DFT results

crystal	space group	case	functional	remark	cell volume per atom [Å³ per atom]	lab value
TiPdAu	I4mm	-1.5% biaxial strain in the (110) plane	LDA	-	14.9	-
ordered Zr<sub>0.5</sub>Ti<sub>0.5</sub>Se<sub>2</sub>	P2/m, no. 10	under biaxial strain of -3% in the (100) plane	r2SCAN+D3(BJ)	-	22.6	unstrained Zr0.5Ti0.5Se2 (P2/m): volume = 23.13 Å³/atom (diffraction)
ordered BeSn<sub>0.5</sub>Ge<sub>0.5</sub>P<sub>2</sub>	I-4, no. 82	under biaxial strain of -1.5% in the (001) plane	HSE06	-	18.2	-
Bi<sub>2</sub>S<sub>2</sub>Te	Cm, no. 8	-	r2SCAN+D3(BJ)	-	28.7	-
Ta<sub>4</sub>W intermetallic	R-3m, no. 166	-	rMS-RPBEl	-	17.3	-
BaGa<sub>5</sub> intermetallic	P6/mmm, no. 191	-	LDA	-	21.1	-
CrGa	P213	-	r2SCAN+rVV10	not the ground state; doubtful	13.1	CrGa (R-3m): volume = 13.78 Å³/atom (diffraction)
ordered Mg<sub>0.4</sub>Hg<sub>0.6</sub>Se<sub>0.6</sub>Te<sub>0.4</sub>	R3m, no. 160	-	N12	-	30.4	-
Sr2PbO4-type dicadmium stannate	-	under biaxial strain of +2.4% in the (100) plane	PBEsol	-	13.0	unstrained Cd2SnO4 (Pbam): volume = 12.51 Å³/atom (diffraction)
ZrMo<sub>2</sub>SiC<sub>4</sub>	P3m1, no. 156	-	PET-OMat-S (machine-learned potential)	-	13.0	-
potassium tantalum nitride (KTaN<sub>2</sub>)	I-42d, no. 122	-	MS-B86bl	-	19.1	-
SrScIn intermetallic	P4/nmm, no. 129	-	optPBE-vdW	-	32.3	-
SnGe<sub>5</sub>Se<sub>5</sub>Te	P3m1, no. 156	under 1 GPa pressure	r2SCAN+SOC	-	24.4	-
strontium gold antimonide (SrAuSb)	P-6m2, no. 187	-	PBEsol	-	27.4	SrAuSb (P63/mmc): volume = 27.40 Å³/atom (diffraction)
ThSiSe	I4/mmm, no. 139	-	HSE06	-	23.3	-
irarsite (IrAsS)	P2<sub>1</sub>3, no. 198	-	PET-MAD-S 1.6 (machine-learned potential)	-	16.4	-
CaC<sub>4</sub>Se<sub>4</sub>	I4<sub>1</sub>/amd, no. 141	-	BEEF-vdW	-	28.5	-
TiAu<sub>4</sub> intermetallic	I4/mmm, no. 139	-	PET-OMAD-S (machine-learned potential)	-	17.8	-
WPdNi4	F-43m	-	optB88-vdW	-	12.1	-
Co2Ni3Ag	P4/mmm	-1.5% biaxial strain in the (001) plane	PBEsol	-	11.3	-
zinc tin antimonide	P-4m2, no. 115	-	PET-OMat-S (machine-learned potential)	-	32.8	-
CdZn<sub>2</sub>SSe<sub>2</sub>	Cm, no. 8	uniaxial [100] strain of +2%	PET-OMAD-S (machine-learned potential)	-	23.2	-
wurtzite-stannite ZnAg<sub>2</sub>SiS<sub>4</sub>	-	-	PBEsol	-	20.1	-
AlSeCl<sub>7</sub>	P1, no. 1	under 8 GPa pressure	r2SCAN+D3(BJ)	-	20.6	AlSeCl7 (P1) at ambient pressure: volume = 28.02 Å³/atom (diffraction)
Cu2CoSrO4	P4/mmm	-	HSE06	-	13.5	-
LaY<sub>4</sub>Ag intermetallic	P4/mmm, no. 123	-	SG4	-	29.3	-
HgSiSe	Pmn2<sub>1</sub>, no. 31	-	SevenNet-0+D3(BJ) (machine-learned potential)	doubtful: it relaxed to a cell whose proportions differ from the given one's by over 8%	21.8	-
Sc<sub>4</sub>Zr intermetallic	I4/m, no. 87	-	PBEsol	-	23.1	-
In2GaBP4	Pmm2	-	PBEsol	-	20.0	-
RhCu<sub>2</sub>Mg<sub>3</sub> intermetallic	P4/mmm, no. 123	-	rVV10	-	15.6	-
ordered GeS<sub>0.25</sub>Se<sub>0.25</sub>Te<sub>0.5</sub>	Pm, no. 6	-	rVV10	-	27.0	-
Nb<sub>4</sub>CN<sub>3</sub>	P2/m, no. 10	-	MACE-MPA-0 (machine-learned potential)	-	10.9	-